Computed values

Pb2TiSnO6 (Fm-3m), +2% strain along the [110] axis, no transverse cell relaxation | DFT (PBE) | electron band mass 0.31 m0
hexagonal Na3Bi (P63/mmc) | optB86b-vdW (remark: without LO-TO splitting) | highest-frequency Γ mode without LO–TO splitting 183 cm⁻¹
zircon gadolinium vanadate | DFT (PBE) | max. atomic spin moment ms 6.778 μB
Hg2STe (R3m) | AM05 | theoretical energy gap 0.00 eV
TaCrMo4N6 (P3m1) | DFT (LDA) | net magnetic moment μ 0.00 Bohr magnetons per atom
GeP, sheet, -1% biaxial strain in its plane | DFT (PBEsol) | VBM depth below vacuum 5.58 eV
NaMnVF6 (P4_2nm) | DFT (r2SCAN) | net magnetic moment μ 0.78 Bohr magnetons per atom
Mo2SeTe3 (P3m1) | HSE06@PBE | theoretical energy gap 0.89 eV
Na4TlVO4 (Pmmn) | PBE+U | net magnetic moment μ 0.20 Bohr magnetons per atom
HfWO4 (P2_1/c), uniaxial [010] strain of +0.5% | DFT (PBE) | theoretical energy gap 0.00 eV
V2Sn3S8Se2 (P3m1), (0001) in-plane biaxial strain of -3% | PBE+D3(BJ) | N(E) within ~0.4 eV of EF 0.364 states/eV per atom | spin polarization near EF 63.72 % | max. atomic spin moment ms 1.160 μB | energy relative to the unstrained structure 16.88 meV per atom | mean in-plane stress (negative in compression) -4.782 GPa
TiMoAl (P3m1) | EAM (force field) | elastic tensor component C44 14.13 GPa | ν_VRH 0.362 | vL (polycrystal) 4.460 km s⁻¹ | polycrystalline shear wave velocity 2.075 km s⁻¹ | θD^el 268.7 K
titanium orthosilicate (I4_1md), (100) in-plane biaxial strain of +1.5% | GLLB-SC (remark: doubtful) | electron band mass 3.23 m0
cubic lead titanate (Pm-3m) | HSEsol | theoretical min. direct gap 2.722 eV
Sc4AlN5 (R-3m) | DFT (PBE) | theoretical min. direct gap 1.318 eV
LiIn7 (P-6m2) | DFT (LDA) | ΔEf -0.05 eV/atom
L12 Fe3Pt, uniaxial [001] strain of -2% | TPSS | net magnetic moment μ 2.08 Bohr magnetons per atom [measured: unstrained Fe0.75Pt0.25 (alloy, Fm-3m): saturation moment per atom = 2.2 μB (magnetization)]
FeNi3Si8 (Cmmm) | PET-OMat-S (machine-learned potential) | ΔEf -0.38 eV/atom
2H-aluminum phosphide | GFN1-xTB (tight binding) | GH 37.04 GPa | Hill-averaged Young's modulus 94.19 GPa | elastic tensor component C11 122.7 GPa | elastic tensor component C12 48.26 GPa | elastic tensor component C13 33.95 GPa | elastic tensor component C33 140.7 GPa
CsCl-type cesium auride (Pm-3m) | DFT (PBE) | GH 7.94 GPa | Hill-averaged Young's modulus 19.53 GPa | elastic tensor component C11 19.69 GPa | elastic tensor component C12 8.26 GPa | elastic tensor component C44 9.90 GPa
Mg3SSe2 (I-4m2) | DFT (PBE) | ΔEf -1.30 eV/atom
orthorhombic zinc monoantimonide (Pbca) | DFT (LDA) (remark: doubtful: the gap is so narrow that the bands may be crossed or inverted) | theoretical energy gap 0.06 eV [measured: band gap = 0.56 eV (298 K, from conductivity slope or optical absorption edge, not stated which)]
CsRbO (F-43m), (001) plane strained biaxially by -1.5%, remaining dimensions unchanged | DFT (PBEsol) | lowest zone-centre optic mode frequency (negative when imaginary) 98.82 cm⁻¹ | average ε∞ 4.116
IrCuF8 (Imm2) | DFT (PBEsol) (remark: doubtful: the gap is so narrow that the bands may be crossed or inverted) | theoretical energy gap 0.06 eV